First-principles data

rocksalt AgF by WC => mean Fermi velocity 2.056 10⁵ m/s
NiCu (Pm-3m) by DFT-r2SCAN => mean Fermi velocity 2.317 10⁵ m/s, largest spin moment on one atom 0.256 μB
MoSSe (P3m1), on the lattice of HfSSe by LDA (VWN) => mean Fermi velocity 1.661 10⁵ m/s
tetragonal CoCuAl (I4mm) by DFT-PBE => mean Fermi velocity 4.039 10⁵ m/s
cubic Ba (Im-3m) by revPBE (remark: doubtful) => mean Fermi velocity 3.288 10⁵ m/s
TaNbAsP (Imm2), +1.6% biaxial strain in the (001) plane by DFT-PBEsol (remark: doubtful) => mean Fermi velocity 3.249 10⁵ m/s
ScBN2 (P-6m2), on the lattice of AlBN2 by rVV10 => mean Fermi velocity 2.934 10⁵ m/s
RhAl3 (P4/mmm) by DFT-PBE (remark: doubtful) => mean Fermi velocity 7.208 10⁵ m/s
hexagonal MnTe (P63/mmc) by DFT-PBE => mean Fermi velocity 3.229 10⁵ m/s, largest spin moment on one atom 3.709 μB [observed: ordered moment = 4.62 μB (for Mn, at 2 K, by neutron diffraction, on a single crystal)]
trigonal TiS2 (P-3m1), (0001) biaxial strain, ε = +1.5% by PBE+D3(BJ) => mean Fermi velocity 3.004 10⁵ m/s, energy relative to the unstrained cell 3.732 meV/atom, mean in-plane stress, positive in tension 2.445 GPa
orthorhombic FeCoPtNi (Pmmm) by DFT-PBE (remark: doubtful) => mean Fermi velocity 3.521 10⁵ m/s
Ga3Li (Pm-3m) by DFT-PBE (remark: doubtful) => mean Fermi velocity 11.69 10⁵ m/s
EuGeSb2 (P3m1), on the lattice of EuSiSb2 by DFT-PBEsol => mean Fermi velocity 2.705 10⁵ m/s, largest spin moment on one atom 6.697 μB
L12 Ni3Ge (Pm-3m), same cell size and shape as Ni3Si by MS2 => mean Fermi velocity 2.008 10⁵ m/s, largest spin moment on one atom 0.096 μB
orthorhombic Se (Pbam) by PBE+D4 (remark: doubtful) => mean Fermi velocity 11.16 10⁵ m/s
cubic PdIn3 (Pm-3m), same cell size and shape as PdCd3 by DFT-PBEsol => mean Fermi velocity 11.35 10⁵ m/s, shear modulus (Hill average) 8.47 GPa, Young's modulus (Hill average) 24.94 GPa, elastic constant C11 195.3 GPa, elastic constant C12 129.4 GPa, elastic constant C44 1.71 GPa
hexagonal close-packed Cd by LAK (remark: doubtful) => mean Fermi velocity 13.64 10⁵ m/s
Pb2CGe (R3m) by DFT-PBE (remark: doubtful) => mean Fermi velocity 6.747 10⁵ m/s
trigonal HfMoN2 (P-3m1) by DFT-r2SCAN => mean Fermi velocity 3.923 10⁵ m/s
trigonal MnFeSe2 (P-3m1), uniaxial strain ε = -0.8% along [0001] by DFT-PBE => mean Fermi velocity 2.915 10⁵ m/s, largest spin moment on one atom 3.700 μB, energy relative to the unstrained cell 0.390 meV/atom, uniaxial stress, positive in tension -0.853 GPa
TiVMnFe (P4mm), at 10 GPa by DFT-PBEsol => mean Fermi velocity 3.677 10⁵ m/s
ZrBr (R-3m) by r2SCAN+rVV10 => mean Fermi velocity 1.764 10⁵ m/s
hexagonal close-packed Zr by LDA+SOC (remark: doubtful) => mean Fermi velocity 2.825 10⁵ m/s
B2 IrAl (Pm-3m) by DFT (LDA) => mean Fermi velocity 4.434 10⁵ m/s
NiMg (Pm-3m) by DFT-PBE (remark: doubtful) => mean Fermi velocity 4.723 10⁵ m/s
hcp Sr (P63/mmc) by DFT-r2SCAN (remark: doubtful) => mean Fermi velocity 2.985 10⁵ m/s
MoGeSi (I4mm), +4.5% uniaxial strain along [110], other dimensions held by DFT (LDA) => mean Fermi velocity 3.850 10⁵ m/s
hexagonal HfN (P63/mmc), (0001) biaxial strain, ε = -1% by DFT-r2SCAN (remark: doubtful) => mean Fermi velocity 5.010 10⁵ m/s
hexagonal close-packed Pd, (10-10) biaxial strain, ε = -1% by rev-vdW-DF2 (remark: doubtful) => mean Fermi velocity 2.376 10⁵ m/s
tetragonal ordered Ta0.5Nb0.5N (P4/mmm) by DFT-PBEsol => mean Fermi velocity 8.398 10⁵ m/s
ZrN (P63/mmc) by DFT-PBEsol (remark: doubtful) => mean Fermi velocity 4.765 10⁵ m/s
rhombohedral ordered ScTe0.5Se0.5 (R-3m) by DFT-PBEsol (remark: doubtful) => mean Fermi velocity 3.472 10⁵ m/s